With HSE06@PBE, we obtain for wurtzite MgTe (-1.5% biaxial strain in the (0001) plane) a computed bandgap energy of 3.1 eV. When unstrained MgTe (β, wurtzite, P63mc) is measured, the band gap is 3.49 eV (direct).
With DFT (r2SCAN), we obtain for Ge2Sb2Te5 (Cm, #8) (+3% uniaxial strain along [001]) an a-axis length of 13.81 angstrom, a cell parameter along the b axis of 6.084 angstrom, a c-axis length of 9.863 angstrom, a mass per unit volume of 5.844 g/cm³, an average nearest-neighbor distance ⟨dNN⟩ of 2.818 angstrom and a d_min(Te–first shell) of 2.702 angstrom. As measured, unstrained Ge2Sb2Te5 (trigonal, P-3m1) has a density of 6.441 g/cm³ (X-ray density).
Calculations on ScPb2NbO6 (scandium lead niobium oxide) (Amm2, #38) with DFT (PBEsol) yield a computed direct gap Eg,dir of 2.792 eV. When ScPb2NbO6 (alloy, Pm-3m) is measured, the band gap is 3.2 eV (optical absorption edge).
Calculations on Ag2Cu2Al intermetallic (I4mm, #107) (-2.4% biaxial strain in the (001) plane, other dimensions held) with DFT (PBEsol) yield an average DOS within approximately ±0.2 eV of the Fermi level of 0.254 states/eV per atom, a strain energy Es of 14.71 meV per atom and an average in-plane stress (σxx + σyy)/2 (tensile > 0) of -7.220 GPa.
Calculations on purple gold (Al2Au) with DFT (PBEsol) yield a volume of 18 Å³ per atom. Experimentally, it has a volume of 18.00 Å³/atom (diffraction).
With DFT (PBEsol), we obtain for PbMgS2 (R3m) a computed bandgap energy of 1.1 eV.
With r2SCAN+D3(BJ), we obtain for cubic AsB (F-43m, #216) a volume of 14 Å³ per atom. As measured, it has a volume of 13.63 Å³/atom (diffraction).
With DFT (PBE), we obtain for AlCNTi (R3m, #160) a volume of 10 Å³ per atom.
With RPBE, we obtain for C2N3Nb3Zr2 (I4mm, #107) (+3% biaxial strain in the (100) plane, other dimensions held) a computed bandgap energy of 0.0 eV.
Calculations on MnAs (manganese arsenide) (P63/mmc, #194) (started as P63/mmc) with MS2 (remark: doubtful: it includes the strain energy of another functional's geometry) yield a ΔEf of -0.3 eV/atom. In experiments on it, the formation enthalpy is -13.7 kcal/mol (298 K).
Calculations on NaLiFeF4 (sodium lithium iron fluoride) (Imma, #74) with PBE+U yield a volume of 13 Å³ per atom.
With DFT (PBEsol), we obtain for InS2Sb (P-6m2, #187) a ΔEf of -0.1 eV/atom.